Computed values

r2SCAN+D3(BJ) gives HgSbS₃ [#36] (same cell size and shape as InSbS₃) (remark: doubtful: differences from other cells or methods may come from unequal k-meshes, smearings or other settings; without LO-TO splitting) a highest Γ-point phonon frequency of 347 cm⁻¹.
r2SCAN+D3(BJ) predicts that SnGe₃S₂Se₆ [#6] has an enthalpy of mixing ΔH_mix from the Pmn21 end members Sn₂SSe₃ and Ge₂SSe₃ of 21.01 meV/atom.
SevenNet-l3i5+D3(BJ) (machine-learned potential) predicts that Bi₄As₂Se₃ [#164] has a ΔHf of -0.22 eV atom⁻¹.
BLYP gives NaHf2N3 [P-3m1] (+0.5% biaxial strain in the (0001) plane) a mean atomic volume of 13.2 Å3/atom.
LAK predicts that BeBa₃N₂O [#123] has a calculated minimum direct energy gap of 0.937 eV.
WC gives Pb₂Cd₂SeTe₃ [#156] (remark: doubtful: it includes the strain energy of another functional's geometry) a ΔHf of -0.27 eV atom⁻¹.
DFT (LDA) gives Sc2ZrIn [P4/mmm] (-1% biaxial strain in the (001) plane) (remark: without LO-TO splitting) a highest Γ-point phonon frequency of 215 cm⁻¹.
r2SCAN+D4 gives Sb₄Al₄NAs₇ [#160] an electronic density of states near the Fermi level (within about 0.4 eV) of 0.329 states/eV per atom.
MS-B86bl predicts that zinc-blende CdTe has a calculated minimum direct energy gap of 0.855 eV. Experimentally, it has a band gap of 1.44 eV.
hybrid DFT (HSE06) predicts that Hf3ScN [Cmcm] has an electronic density of states near the Fermi level (within about 0.4 eV) of 0.502 states/eV per atom.
DFT-PBEsol gives In₂AuAg₃Y₆ [#107] an electronic density of states near the Fermi level (within about 0.4 eV) of 0.792 states/eV per atom, a modulus of rigidity (Hill average) of 31.39 GPa, a VRH Young's modulus of 82.63 GPa, an ω_max(Γ) of the simulation cell of 175.9 cm⁻¹, an enthalpy of mixing ΔH_mix from the P4/mmm end members Y₃Ag₂In and Y₃Au₂In of -2.434 meV/atom and a Poisson's ratio (Voigt–Reuss–Hill average) of 0.316.
r2SCAN+SOC predicts that NbTaBaO₆ [#8] (under uniaxial strain of +1.5% in the [001] direction, other dimensions fixed) has an energy relative to the unstrained structure of 1.465 meV/atom and a σ (uniaxial, tension positive) of 1.940 GPa.
DFT (r2SCAN) gives AlGa₅N₆ [#65] (ε_biax = +2% in the (001) plane) an a-axis lattice constant of 4.273 Å, a unit-cell edge length b of 12.83 Å, a c lattice constant of 4.112 Å, a crystallographic density Dx of 6.771 g/cm³, a mean NN distance of 2.056 Å and a minimum first-shell coordination distance d_min of Al of 2.056 Å.
TASK predicts that Hf₂KN₃ [#164] has an electron effective mass of 0.61 m0.
DFT-PBEsol predicts that MgCd₃S₄ [#38] has a wavenumber of the lowest-lying optical phonon at the Brillouin zone centre (negative if imaginary) of 41.62 cm⁻¹, an average lattice thermal conductivity at room temperature of 8.569 W m⁻¹ K⁻¹ and an isotopically pure lattice thermal conductivity κ_pure at room temperature, averaged over x, y and z of 8.835 W m⁻¹ K⁻¹.
Stillinger-Weber (force field) predicts that Hg₂Cd₃S₅ [#119] has a mean atomic volume of 25.0 Å3/atom.
DFT-PBEsol predicts that InSc₄C₂S [#187] has a ΔHf of -1.00 eV atom⁻¹.
DFT (LDA) predicts that rutile GeO₂ (under uniaxial strain of +2% in the [110] direction, other dimensions fixed) has a static relative permittivity of 14.4. In experiments on unstrained GeO2 (P42/mnm), the static permittivity is 14.5 (single crystal, in the basal plane, infrared reflectance).
GW (G0W0 from r2SCAN) gives MgAg2TiSe4 [I-4] a calculated band gap of 2.29 eV.
DFT-PBEsol gives RhRuBa₂Ge₂ [#115] an a-axis lattice constant of 4.291 Å, a c lattice constant of 8.305 Å, a crystallographic density Dx of 6.774 g/cm³ and a mean NN distance of 2.749 Å.
DFT-PBEsol gives Al₇InN₅AsP₂ [#6] a modulus of rigidity (Hill average) of 55.38 GPa, a VRH Young's modulus of 143.9 GPa, an ω_max(Γ) of the simulation cell of 713.2 cm⁻¹, an enthalpy of mixing ΔH_mix from the Pm end members InAl₇N₅P₃ and InAl₇N₅As₃ of -4.620 meV/atom, a Poisson's ratio (Voigt–Reuss–Hill average) of 0.299 and a HV (empirical estimate) of 8.363 GPa.
DFT (LDA) predicts that Ga₂Fe₂YC [#123] has a mean atomic volume of 12.9 Å3/atom.
PET-MAD-S 1.6 (machine-learned potential) gives Rb2NaInCl4 [P2/m] an ω_max(Γ) of the simulation cell of 167.8 cm⁻¹.
DFT (r2SCAN) gives B3 SrTe a mean atomic volume of 51.8 Å3/atom.
SevenNet-l3i5 (machine-learned potential) predicts that YScHf [I4mm] (remark: without LO-TO splitting) has a highest Γ-point phonon frequency of 163 cm⁻¹.
DFT (r2SCAN) predicts that Hf₂C [#227] has a ΔHf of -0.83 eV atom⁻¹.
DFT-PBEsol predicts that TiSi2Se6 [P-31m] (remark: without LO-TO splitting) has a highest Γ-point phonon frequency of 341 cm⁻¹.
MACE-MPA-0 (machine-learned potential) gives Cu₂AgMg [#139] (remark: without LO-TO splitting) a highest Γ-point phonon frequency of 264 cm⁻¹.
hybrid DFT (HSE06) gives Ti₂HfC₃ [#164] a ΔHf of -0.72 eV atom⁻¹.
DFT (LDA) predicts that Cu₂FeCa₃O₆ [#12] (remark: doubtful: it includes the strain energy of another functional's geometry) has a ΔHf of -2.23 eV atom⁻¹.
DFT (r2SCAN) predicts that AlPSSe3 [P1] has an a-axis lattice constant of 5.790 Å, a unit-cell edge length b of 5.883 Å, a c lattice constant of 6.081 Å, a crystallographic density Dx of 3.514 g/cm³ and a mean NN distance of 2.174 Å.
BEEF-vdW gives AuIn₄Sb₂As₃ [#44] a mean atomic volume of 32.0 Å3/atom.